1. CoNi3 in R-3m: GGA-PBEsol net magnetization 0.87 μ_B/atom [experiment: Co0.25Ni0.75 (alloy, fcc, Fm-3m): saturation moment per atom 0.876 μB (298 K)]
2. TiSi2O6 in C222, P2 order with 67% unlike pairs: GGA-PBE total energy minus that of the C222 configuration in which 67% of pairs are unlike 0.016 meV atom⁻¹
3. TaSbO5 in Cmmm: r²SCAN (remark: doubtful: it includes the strain energy of another functional's geometry) formation energy -2.05 eV per atom
4. ZrS2 in Pa-3: GGA-PBEsol (remark: doubtful: the gap is so narrow that the bands may be crossed or inverted) calculated band-gap energy 0.13 eV [experiment: ZrS2 (phase not stated): band gap 1.68 eV (indirect)]
5. MnNiAs2 in P-3m1: optB88-vdW (remark: not the ground state) near-Fermi-level density of states (DOS, window half-width ≈ 0.2 eV) 0.601 states/eV per atom, average Fermi velocity 4.649 10⁵ m/s, spin polarisation near the Fermi level -22.47 %, largest single-site spin moment (m_max) 2.519 μB
6. Cu2NI in C2, monoclinic: GGA-PBEsol volumetric mass density 5.763 g/cc, ⟨dNN⟩ 2.028 Å, a 5.061 Å, unit-cell parameter b 5.057 Å, c 6.525 Å, conventional unit-cell parameter β 112.3 deg
7. Bi2Sb2S3Se3 in R3m, rhombohedral: r2SCAN+D3(BJ) (remark: doubtful: it includes the strain energy of another functional's geometry) formation energy -0.34 eV per atom
8. Pb7C3Ge4 in R3m: GGA-PBE volumetric mass density 7.787 g/cc, ⟨dNN⟩ 2.522 Å, a 4.203 Å, c 74.31 Å, d_avg (Pb site to first-shell neighbours) 2.608 Å
9. MoTe2, sheet: DFT-LDA IP 5.15 eV
10. Ir3PdGeSi3 in Pm, monoclinic: r²SCAN volume 14.8 Å³/atom
11. O2-LiCoO2, biaxial ε∥ = -1.5%, (0001) plane: GGA-PBEsol wavenumber of the lowest-lying optical phonon at the Brillouin zone centre (negative if imaginary) 72.50 cm^-1
12. TiPtSe4 in P2/m, monoclinic, pressurized to 2 GPa: r2SCAN+D3(BJ) (remark: doubtful) near-Fermi-level density of states (DOS, window half-width ≈ 0.2 eV) 0.124 states/eV per atom
13. wurtzite MgO, in the unit cell of ZnO: BLYP+D3(BJ) (remark: without LO-TO splitting) highest-frequency Γ mode without LO–TO splitting 545 cm^-1 [experiment: unstrained MgO (rocksalt, Fm-3m): highest zone-centre phonon 396 cm⁻¹ (single crystal, 300 K, infrared spectroscopic ellipsometry)]
14. HfZr3O8 in C222, orthorhombic: GGA-PBE formation energy -3.47 eV per atom
15. HgMnTe2 in P-4m2, tetragonal: GGA-PBE volume 33.5 Å³/atom
16. InGaS2, nanosheet, under an in-plane biaxial strain of +1%: GGA-PBEsol elastic strain energy 1.336 meV atom⁻¹, mean normal membrane stress (tension positive) 0.895 N/m
17. AgCrS2 in C2/m, monoclinic, biaxial ε∥ = +2.4%, (001) plane: GGA-PBE calculated band-gap energy 0.40 eV
18. HgZn4S5 in R3m, rhombohedral: Stillinger-Weber (force field) volume 20.8 Å³/atom
19. SnPS3, nanosheet: GGA-PBE IP 5.80 eV
20. Cd4SSe2Te in P3m1, trigonal: PET-OMat-S (machine-learned potential) VRH shear modulus G 15.78 GPa, Hill-averaged Young's modulus 42.19 GPa, elastic constant C11 64.90 GPa, elastic constant C12 35.10 GPa, elastic constant C13 28.39 GPa, elastic constant C33 75.13 GPa
21. La2Au4AgGa in R-3m, rhombohedral: PW91 formation energy -0.57 eV per atom
22. TiPt2S2Se4, nanosheet: GGA-PBEsol calculated band-gap energy 0.54 eV
23. Na2SnCSbO7 in P21/m, monoclinic: MACE-MPA-0 (machine-learned potential) formation energy -1.67 eV per atom
24. CoNi3O4 in Cmmm, orthorhombic, +2% [001] uniaxial strain: GGA-PBE longest Co–neighbour distance in the first coordination sphere 2.162 Å, mean ε_trans -0.733 %